First-principles data

At the HSE06+D3(BJ) level, Bi₃ScS₃Te₃ [Pm] shows a calculated minimum direct band gap of 1.468 eV and a hole conductivity effective mass (directional harmonic mean) of 0.195 m₀.

Experimentally, GaN (P63mc) has a band gap of 3.4 eV (wurtzite, optical). At the GGA-PBEsol level, wurtzite GaN [P63mc] shows a calculated minimum direct band gap of 1.901 eV.

According to AM05, rhombohedral perovskite potassium niobate (+1% biaxial strain in the (11-20) plane) has a calculated minimum direct band gap of 2.999 eV.

According to HSE, wurtz-stannite MgCu₂SiSe₄ has a calculated minimum direct band gap of 2.117 eV.

At the B3LYP level, Sn₆STe₅ [P-3m1] shows a calculated minimum direct band gap of 0.890 eV.

At the MS-PBEl level, HP3-silicon disulfide shows a calculated minimum direct band gap of 3.931 eV.

At the HSE level, Ag3SiF7 [Cm] (+4.5% biaxial strain in the (100) plane) shows a calculated minimum direct band gap of 3.405 eV.

At the HSE level, ordered Al₀.₅Ga₀.₅N [R3m] (+1.6% biaxial strain in the (0001) plane) shows a calculated minimum direct band gap of 3.764 eV.

According to LDA, Cd₄HgS₄Te [Imm2] (+2% biaxial strain in the (001) plane, other dimensions held) (remark: doubtful: the gap is so narrow that the bands may be crossed or inverted) has a calculated minimum direct band gap of 0.024 eV.

According to HSE, ordered GeS₀.₈Te₀.₂ [C2/m] has a calculated minimum direct band gap of 0.404 eV.

According to HSE, CuAsO₄ [I-4] has a calculated minimum direct band gap of 2.500 eV.

According to LDA, Zn₂HgSeTe₂ [Cm] (remark: doubtful: the gap is so narrow that the bands may be crossed or inverted) has a calculated minimum direct band gap of 0.052 eV.

At the LDA level, CsPbTlCl₆ [P312] (+2% biaxial strain in the (11-20) plane) shows a calculated minimum direct band gap of 2.151 eV.

At the r²SCAN level, LiAgSe [F-43m] shows a calculated minimum direct band gap of 0.310 eV.

According to HSE03, ScInS₂ [P6₃/mmc] has a calculated minimum direct band gap of 2.090 eV.

At the HSE level, Cs₂SeI₄ [I4/mmm] shows a calculated minimum direct band gap of 2.401 eV.